Task: estimate the r2SCAN meta-GGA result for CdKAs3O6 (P3).
Answer: density ρ 4.15 g/cc and cohesive energy of the solid 3.86 eV per atom

Q: What does r2SCAN meta-GGA give for HfSc2Se4 (Cmmm)?
A: The formation enthalpy is -1.8 eV per atom.

Q: What does r2SCAN meta-GGA give for ScAsP4 (P21/m)?
A: The volume is 19 A^3/atom.

Experimentally, BiBaO2I (Cmcm) has a volume of 24.69 Å³/atom (diffraction).
Task: estimate the r²SCAN+rVV10 result for BiBaO2I (I4mm).
Answer: volume 24 A^3/atom

Task: estimate the optB86b-vdW result for Te2Se (P3m1).
Answer: total magnetic moment per atom 0.0 μB per atom

Task: estimate the DFT (PBEsol) result for NiY2Te6 (Amm2).
Answer: total magnetic moment per atom 0.0 μB per atom

Experimentally, GaF3 (R-3c) has a band gap of 9.8 eV.
Task: estimate the HSE06 hybrid DFT result for GaF3 (R-3c).
Answer: theoretical direct gap Eg^dir 7.77 eV

Q: What does r2SCAN meta-GGA give for Al2Mg2BaN4 (C2/m)?
A: The highest zone-centre vibrational wavenumber excluding the longitudinal-optical (LO) shift is 779 1/cm, the wavenumber of the most intense infrared absorption band is 558 1/cm, the fraction of the total IR intensity in the strongest line is 29 %, the band strength A of the most intense infrared absorption is 2573 km/mol per formula unit and the total IR intensity per unit volume is 76.86 km/mol per Å³.

Q: What does r²SCAN+rVV10 give for PbBaS2 (P4/mmm)?
A: The conduction-band effective mass is 0.22 mₑ.

Task: estimate the r²SCAN+rVV10 result for antiperovskite K3OI (remark: without LO-TO splitting).
Answer: highest phonon wavenumber at q = 0 (without LO–TO splitting) 234 1/cm

Task: estimate the r2SCAN meta-GGA result for Ir2Ti3B2 (Cmmm).
Answer: formation enthalpy -1.0 eV per atom

Q: What does HSE06 hybrid DFT give for Na5HP2O8 (Pmn21)?
A: The theoretical bandgap energy is 5.5 eV.

Task: estimate the r²SCAN+rVV10, for the best-conducting or the mean polarisation result for ZnSbBr4 (P-42c).
Answer: energy of the first plasmon for the polarisation of highest conductivity or averaged over polarisations 2.01 eV

In the lab, Ta2SnO6 (Cc) shows a volume of 12.85 Å³/atom (diffraction).
Q: What does r2SCAN meta-GGA give for thoreaulite (Ta2SnO6)?
A: The volume is 13 A^3/atom.

Task: estimate the r2SCAN meta-GGA result for La3GaN (Imma).
Answer: formation enthalpy -1.0 eV per atom

Q: What does r2SCAN meta-GGA give for Be2CuBS4 (Pmn21)?
A: The density ρ is 3.21 g/cc, the formation energy ΔEcp relative to the most competing phases is 5 meV per atom and the cohesive energy of the solid is 4.52 eV per atom.

Q: What does r2SCAN meta-GGA give for WTa2Bi2K2O12 (Aea2)?
A: The density ρ is 8.01 g/cc, the formation energy ΔEcp relative to the most competing phases is 32 meV per atom and the cohesive energy of the solid is 5.74 eV per atom.

Task: estimate the r2SCAN meta-GGA result for SrNaSb (P63/mmc).
Answer: total magnetic moment per atom 0.0 μB per atom

Task: estimate the r2SCAN meta-GGA result for AlZnCsF6 (Imma).
Answer: formation enthalpy -3.3 eV per atom

Q: What does DFT (PBEsol) give for In2Mg2Li (Cmcm)?
A: The formation enthalpy is -0.2 eV per atom.

Task: estimate the r²SCAN+U result for Li2VO8P2 (P21/c).
Answer: volume 11 A^3/atom

Q: What does r2SCAN meta-GGA give for Al3CoO6 (R3)?
A: The formation enthalpy is -2.8 eV per atom.

Task: estimate the r2SCAN meta-GGA result for Hg3Ge2O5 (C2).
Answer: total magnetic moment per atom 0.0 μB per atom

Task: estimate the an optimally tuned hybrid (PBE-based) result for SrTeO3 (P1).
Answer: tuned short-range Hartree–Fock exchange fraction 25.9 % and spatial spread of the Wannier orbital on which the hybrid functional is tuned 3.26 Å²

Task: estimate the r²SCAN+U+rVV10 result for MnRb2Br4 (I4/mmm).
Answer: theoretical direct gap Eg^dir 4.22 eV

Task: estimate the DFT (PBE) result for InCdPdCe (F-43m).
Answer: volume 23 A^3/atom

Task: estimate the anisotropic Eliashberg theory in PBEsol result for BaIn2Ga2 (I4/mmm).
Answer: anisotropic Eliashberg Tc 0.0 K

Task: estimate the DFT (PBEsol) result for AgCu2S2 (P-421m) (wavelength: 633, thickness: 200).
Answer: b* value -10, chroma 11, α_sol (flat surface) 66 %, daylight transmittance at a film thickness of 200 nm 6 %, spectral bandwidth of optical hyperbolicity 0.00 eV and 633 nm reflectivity contrast between light polarizations 5 points

Task: estimate the r2SCAN meta-GGA result for InGeSbO6 (P312).
Answer: conduction-band effective mass 0.24 mₑ

In the lab, BiSBr (Pnma) shows a smallest direct gap of 2.25 eV (nanostructure, optical absorption).
Task: estimate the r²SCAN+rVV10 result for BiSBr (Pnma).
Answer: theoretical direct gap Eg^dir 1.56 eV

Q: What does HSE06 hybrid DFT give for MgKPO4 (Pna21)?
A: The theoretical direct gap Eg^dir is 6.47 eV.

Task: estimate the r²SCAN+D4 result for GeBrF (P21/c).
Answer: formation enthalpy -1.4 eV per atom